crystal & space group & system & functional & result & expt. \\
\hline
CuAl2-type Ta$_2$Ni & - & Bi replacing Ta, substituted fraction x = 1/16 & r2SCAN & cell length a 6.213 Å; c lattice constant 4.868 Å; average nearest-neighbor distance at the 15-coordinate dopant site 3.048 Å; volume change per atom 1.323 % & - \\
HgZnSTe & P63mc & I substituting for Te, 1 in 8 & r2SCAN & cell length a 4.298 Å; c lattice constant 13.88 Å; average nearest-neighbor distance at the 4-coordinate dopant site 2.968 Å; volume change per atom 1.980 % & - \\
wurtzite AlN & P63mc & Na substituting for Al, 1 in 24 & r2SCAN & cell length a 3.129 Å; c lattice constant 5.002 Å; average nearest-neighbor distance at the 4-coordinate dopant site 2.196 Å; volume change per atom 1.884 % & - \\
Sn2Si5 & P1 & Al substituting for Si (site 10 of 10), 1 in 20 & r2SCAN & cell length a 4.022 Å; lattice parameter b 9.204 Å; c lattice constant 10.07 Å; average nearest-neighbor distance at the 4-coordinate dopant site 2.457 Å; volume change per atom 0.891 % & - \\
HfZrGa2 & Cc & Si substituting for Ga (next to 2 Ga, 3 Hf and 4 Zr), 1 in 16 & r2SCAN & cell length a 5.429 Å; lattice parameter b 5.429 Å; c lattice constant 10.51 Å; average nearest-neighbor distance at the 9-coordinate dopant site 2.747 Å; volume change per atom -0.548 % & - \\
Ti$_3$Ni$_4$ & R-3 & Cr replacing Ti, substituted fraction x = 1/12 & r2SCAN & cell length a 11.14 Å; c lattice constant 5.005 Å; average nearest-neighbor distance at the 10-coordinate dopant site 2.619 Å; volume change per atom -0.586 % & - \\
In4N3As & Cm & Ge substituting for In (next to 4 N), 1 in 16 & r2SCAN & cell length a 13.67 Å; lattice parameter b 3.721 Å; c lattice constant 6.416 Å; average nearest-neighbor distance at the 4-coordinate dopant site 2.001 Å; volume change per atom -1.483 % & - \\
AgAt & F-43m & - & r2SCAN & cell length a 6.761 Å & - \\
RuAl$_2$ & I4/mmm & Zr replacing Ru, substituted fraction x = 1/9 & r2SCAN & cell length a 3.164 Å; c lattice constant 8.540 Å; average nearest-neighbor distance at the 14-coordinate dopant site 2.871 Å; volume change per atom 3.873 % & - \\
MgTi$_3$C & Pm-3m & Sn replacing Mg, substituted fraction x = 1/8 & r2SCAN & cell length a 4.243 Å; average nearest-neighbor distance at the 12-coordinate dopant site 2.993 Å; volume change per atom -0.301 % & - \\
CsRbTeSe & P3m1 & Sb replacing Te, substituted fraction x = 1/9 & r2SCAN & cell length a 5.767 Å; c lattice constant 6.485 Å; ⟨d$_{NN}$⟩ at the dopant site 2.587 Å; volume change per atom 0.258 % & - \\
TiCu$_3$Zn$_4$ & P4/mmm & Fe replacing Cu (site 3 of 3), substituted fraction x = 1/12 & PBEsol & cell length a 3.956 Å; c lattice constant 6.655 Å; average nearest-neighbor distance at the 12-coordinate dopant site 2.623 Å; volume change per atom -0.033 % & - \\
Si$_6$Ge$_5$Sn & P-4m2 & As replacing Ge (site 3 of 3), substituted fraction x = 1/20 & r2SCAN & cell length a 3.981 Å; c lattice constant 16.81 Å; average nearest-neighbor distance at the 4-coordinate dopant site 2.547 Å; volume change per atom 0.025 % & - \\
Ba$_2$WO$_5$ & Pnma & - & r2SCAN & cell length a 7.422 Å; lattice parameter b 5.735 Å; c lattice constant 11.54 Å & a = 7.383, b = 5.714, c = 11.47 Å (single crystal, single-crystal X-ray diffraction, on the paper's own axes) \\
IrAsTe & Pca2$_1$ & - & HSE06 & cell length a 6.169 Å; lattice parameter b 6.177 Å; c lattice constant 6.169 Å; density 11.15 g/cm3; average nearest-neighbor distance 2.524 Å; shortest interatomic contact 2.486 Å & IrAsTe (pyrite-type derivative): density = 11.19 g/cm³ (298 K, X-ray density) \\
Ba$_2$Al$_7$Ge & P-4m2 & - & r2SCAN & cell length a 4.628 Å; c lattice constant 11.03 Å & - \\